First-principles data

monoclinic Cu2 O4 Si1 Zn1 [C2/m], (010)-oriented surface, 7.0 Å slab by HSE12 -> calculated band gap 2.8 eV
tetragonal Au5 Mg1 Sr1 [I-4m2], (100)-oriented surface, 3.6 Å slab by r2SCAN+SOC -> calculated band gap 0.0 eV
tetragonal Ba1 Ca1 Sb1 [P4/nmm], (101)-oriented surface, 12.9 Å slab by HSE12s -> calculated band gap 0.0 eV
Ag4 Cu5, slab cut parallel to the (001) plane, ~12 Å thick ({531} of the parent cubic lattice), outermost Ag replaced by Pt by r2SCAN meta-GGA -> calculated band gap 0.0 eV
hexagonal B1 Fe6 In2 [P-62m] by DFT-LDA -> calculated band gap 0.0 eV
MnP-type ZrTe [Pnma] by vdW-DF-cx -> calculated band gap 0.0 eV
tetragonal F3 K1 Li2 [I4/mmm], (100)-oriented surface, 9.4 Å slab by DFT (PBEsol) -> calculated band gap 6.1 eV
wurtzite InP [P6_3mc] by HSE12s -> calculated band gap 1.5 eV; vs expt.: InP (P63mc): band gap = 1.42 eV (nanostructure, 300 K, photoluminescence)